Computed values

compound; symmetry; system; observed; method; remark; result
Nb₂Ti₂CN₃; Pmmm; +1% biaxial strain in the (100) plane; -; DFT-PBEsol; -; "lattice parameter along the a axis 3.035 Å; cell length b 4.354 Å; unit-cell parameter c 6.195 Å; mass per unit volume 6.807 g/cc; mean nearest-neighbour distance 2.156 Å; shortest bond length from Nb to its first coordination sphere 2.135 Å"
Cu₃Ru₃Sc₂C₂; P4̄m2; -; -; DFT-PBE; -; "lattice parameter along the a axis 4.047 Å; unit-cell parameter c 8.037 Å; mass per unit volume 7.668 g/cc; mean nearest-neighbour distance 2.161 Å"
NbTaN₂; Pmm2; +2% biaxial strain in the (001) plane; -; DFT-PBEsol; -; "lattice parameter along the a axis 2.922 Å; cell length b 2.990 Å; unit-cell parameter c 5.021 Å; mass per unit volume 11.43 g/cc; mean nearest-neighbour distance 2.224 Å; shortest bond length from Ta to its first coordination sphere 2.209 Å"
Eu7Co4InGe12; P4/m; -; -; PBE+U; -; "lattice parameter along the a axis 10.64 Å; unit-cell parameter c 4.445 Å"
Ru₄Ge₃Si; R3; -1.5% biaxial strain in the (0001) plane; -; DFT-PBE; -; "lattice parameter along the a axis 6.795 Å; unit-cell parameter c 8.408 Å; mass per unit volume 9.634 g/cc; mean nearest-neighbour distance 2.443 Å; shortest bond length from Si to its first coordination sphere 2.440 Å; longest Si–neighbour distance in the first coordination sphere 2.451 Å"
ZnCdMg₄O₆; P2/m; at 16 GPa; -; DFT-PBEsol; -; "lattice parameter along the a axis 5.136 Å; cell length b 2.958 Å; unit-cell parameter c 7.311 Å; mass per unit volume 5.547 g/cc; mean nearest-neighbour distance 2.058 Å; shortest bond length from Zn to its first coordination sphere 2.129 Å"
NbFeSn₂O₆; Pmm2; -1.6% uniaxial strain along [010]; -; rev-vdW-DF2; -; "lattice parameter along the a axis 3.840 Å; cell length b 7.671 Å; unit-cell parameter c 4.675 Å; mass per unit volume 5.814 g/cc; mean nearest-neighbour distance 1.962 Å; shortest bond length from Sn to its first coordination sphere 2.206 Å"
InGaS3; R3c; -1.5% biaxial strain in the (0001) plane; -; DFT (r2SCAN); -; "lattice parameter along the a axis 6.290 Å; unit-cell parameter c 17.35 Å; mass per unit volume 4.705 g/cc; mean nearest-neighbour distance 2.400 Å; shortest bond length from Ga to its first coordination sphere 2.366 Å; longest Ga–neighbour distance in the first coordination sphere 2.611 Å"
InSc₄B₂N₇; Cm; +0.5% biaxial strain in the (001) plane; -; DFT-PBE; -; "lattice parameter along the a axis 13.52 Å; cell length b 3.032 Å; unit-cell parameter c 8.365 Å; mass per unit volume 4.127 g/cc; mean nearest-neighbour distance 1.871 Å; shortest bond length from B to its first coordination sphere 1.379 Å"
Mg2ZnO3; Immm; -0.8% biaxial strain in the (010) plane; -; DFT-PBEsol; -; "lattice parameter along the a axis 2.972 Å; cell length b 4.256 Å; unit-cell parameter c 8.898 Å; mass per unit volume 4.779 g/cc; mean nearest-neighbour distance 2.091 Å; shortest bond length from Zn to its first coordination sphere 2.125 Å"
BaSbBr; Fmmm; -; -; DFT-PBE; -; "lattice parameter along the a axis 8.310 Å; cell length b 9.593 Å; unit-cell parameter c 11.84 Å; mass per unit volume 4.771 g/cc; mean nearest-neighbour distance 3.115 Å"
Eu₂STe; P4/mmm; +2% uniaxial strain along [001]; -; DFT-PBE; -; "lattice parameter along the a axis 4.392 Å; unit-cell parameter c 6.356 Å; mass per unit volume 6.279 g/cc; mean nearest-neighbour distance 3.105 Å; shortest bond length from Te to its first coordination sphere 3.105 Å; longest Te–neighbour distance in the first coordination sphere 3.178 Å"
NbLiSO; Pmm2; -1.6% uniaxial strain along [100]; -; DFT-PBE; -; "lattice parameter along the a axis 3.161 Å; cell length b 3.722 Å; unit-cell parameter c 5.179 Å; mass per unit volume 4.030 g/cc; mean nearest-neighbour distance 2.076 Å; shortest bond length from S to its first coordination sphere 2.389 Å"
Mo₃WS₈; Pmm2; -; -; r2SCAN+rVV10; -; "lattice parameter along the a axis 3.175 Å; cell length b 12.44 Å; unit-cell parameter c 5.500 Å; mass per unit volume 5.569 g/cc; mean nearest-neighbour distance 2.404 Å"
Ga₂Ni₃Ti₃B; Amm2; -; -; DFT-PBEsol; -; "lattice parameter along the a axis 2.983 Å; cell length b 11.49 Å; unit-cell parameter c 6.613 Å; mass per unit volume 6.882 g/cc; mean nearest-neighbour distance 2.316 Å; shortest bond length from Ga to its first coordination sphere 2.430 Å"
Zn7S4Se3; R3m; R3m order with 14% unlike pairs; -; DFT-PBEsol; -; "lattice parameter along the a axis 3.867 Å; unit-cell parameter c 66.36 Å; mass per unit volume 4.770 g/cc; mean nearest-neighbour distance 2.351 Å"
CuCl2; -; sheet; -; DFT-PBE; doubtful; "lattice parameter along the a axis 3.284 Å; cell length b 7.662 Å"
InNi₂Sb; Pmma; -; -; DFT-PBE; -; "lattice parameter along the a axis 5.114 Å; cell length b 4.002 Å; unit-cell parameter c 6.888 Å; mass per unit volume 8.339 g/cc; mean nearest-neighbour distance 2.587 Å"
Ni₂Ti₂HfSi₃; Pm; +1% biaxial strain in the (001) plane; -; DFT-PBEsol; -; "lattice parameter along the a axis 4.656 Å; cell length b 3.715 Å; unit-cell parameter c 6.606 Å; mass per unit volume 6.962 g/cc; mean nearest-neighbour distance 2.372 Å; shortest bond length from Si to its first coordination sphere 2.266 Å"
CaF2-type CoSi₂; -; +0.5% uniaxial strain along [111]; "unstrained CoSi2 (cubic, Fm-3m): density 4.94 g/cm³ (theoretical density); unstrained CoSi2 (fluorite, Fm-3m): a = 5.365 Å (298 K)"; DFT-PBEsol; -; "lattice parameter along the a axis 5.317 Å; mass per unit volume 5.087 g/cc; mean nearest-neighbour distance 2.301 Å; shortest bond length from Co to its first coordination sphere 2.301 Å; longest Co–neighbour distance in the first coordination sphere 2.306 Å; strain averaged over the two transverse directions -0.139 %"
Bi₂Te₃; R3̄m; -; a = 4.383, c = 30.487 Å (293 K, maximum-melting composition, slightly Bi-rich), density 7.74 g/cm³ (hexagonal, 298 K); PBE+D3(BJ); -; "lattice parameter along the a axis 4.387 Å; unit-cell parameter c 30.28 Å; mass per unit volume 7.904 g/cc; mean nearest-neighbour distance 3.104 Å"
Zn₃Cd₃Mg₂O₈; P3m1; +2.4% uniaxial strain along [0001]; -; DFT-PBEsol; -; "lattice parameter along the a axis 3.324 Å; unit-cell parameter c 22.57 Å; mass per unit volume 5.459 g/cc; mean nearest-neighbour distance 2.011 Å; shortest bond length from Zn to its first coordination sphere 1.953 Å; longest Zn–neighbour distance in the first coordination sphere 2.022 Å"
Hf2ZrTiN4; P2/m; -1% biaxial strain in the (001) plane; -; DFT-PBE; -; "lattice parameter along the a axis 5.534 Å; cell length b 3.153 Å; unit-cell parameter c 5.448 Å; mass per unit volume 10.21 g/cc; mean nearest-neighbour distance 2.226 Å; shortest bond length from N to its first coordination sphere 2.213 Å"
SbI₃Cl₈; P1̄; +0.5% uniaxial strain along [100]; SbI3Cl8 (P-1): a = 7.09 Å (single crystal, single-crystal X-ray diffraction, on the paper's own axes); PBE+D3(BJ); -; "lattice parameter along the a axis 7.142 Å; cell length b 7.116 Å; unit-cell parameter c 7.696 Å; mass per unit volume 3.397 g/cc; mean nearest-neighbour distance 2.448 Å; shortest bond length from I to its first coordination sphere 2.386 Å"
15R-SiC; R3m; -; a = 3.08, c = 37.801 Å (15R), density 3.21 g/cm³ (15R); DFT-PBEsol; -; "lattice parameter along the a axis 3.080 Å; unit-cell parameter c 37.79 Å; mass per unit volume 3.216 g/cc; mean nearest-neighbour distance 1.886 Å; shortest bond length from Si to its first coordination sphere 1.885 Å; longest Si–neighbour distance in the first coordination sphere 1.895 Å"
In2Ga3AlP6; Cm; +3% uniaxial strain along [010]; -; DFT-PBEsol; -; "lattice parameter along the a axis 14.59 Å; cell length b 4.052 Å; unit-cell parameter c 9.352 Å; mass per unit volume 4.074 g/cc; mean nearest-neighbour distance 2.391 Å; shortest bond length from In to its first coordination sphere 2.523 Å"
WMoS3Se; P3m1; -; -; r2SCAN+D3(BJ); -; "lattice parameter along the a axis 3.200 Å; unit-cell parameter c 12.54 Å; mass per unit volume 6.798 g/cc; mean nearest-neighbour distance 2.425 Å; shortest bond length from S to its first coordination sphere 2.399 Å; longest S–neighbour distance in the first coordination sphere 2.412 Å"
Zn₂MgO₃; Imm2; -0.8% biaxial strain in the (001) plane; -; DFT-PBEsol; -; "lattice parameter along the a axis 3.210 Å; cell length b 9.592 Å; unit-cell parameter c 4.584 Å; mass per unit volume 4.778 g/cc; mean nearest-neighbour distance 1.965 Å; shortest bond length from Mg to its first coordination sphere 1.958 Å"
MoWN₂; P3̄m1; -; -; DFT-PBE; -; "lattice parameter along the a axis 2.859 Å; unit-cell parameter c 5.745 Å; mass per unit volume 12.57 g/cc; mean nearest-neighbour distance 2.185 Å; shortest bond length from Mo to its first coordination sphere 2.194 Å; longest Mo–neighbour distance in the first coordination sphere 2.194 Å"
AlTaHfC; P3̄m1; -2.4% uniaxial strain along [0001]; -; DFT-PBE; -; "lattice parameter along the a axis 3.205 Å; unit-cell parameter c 13.81 Å; mass per unit volume 10.77 g/cc; mean nearest-neighbour distance 2.378 Å; shortest bond length from Al to its first coordination sphere 2.851 Å; longest Al–neighbour distance in the first coordination sphere 3.205 Å"
cubic HfO2; Fm-3m; at 9 GPa; HfO2 (cubic, Fm-3m) at ambient pressure: a = 5.11 Å, density 10.43 g/cm³; DFT (r2SCAN); -; "lattice parameter along the a axis 4.983 Å; mass per unit volume 11.30 g/cc; mean nearest-neighbour distance 2.158 Å; shortest bond length from O to its first coordination sphere 2.158 Å; longest O–neighbour distance in the first coordination sphere 2.158 Å; change in cell volume -2.989 %"
HfZr4O10; I4/mmm; -0.75% biaxial strain in the (001) plane; -; DFT-PBEsol; -; "lattice parameter along the a axis 3.549 Å; unit-cell parameter c 25.37 Å; mass per unit volume 7.310 g/cc; mean nearest-neighbour distance 2.179 Å; shortest bond length from O to its first coordination sphere 2.172 Å; longest O–neighbour distance in the first coordination sphere 2.185 Å"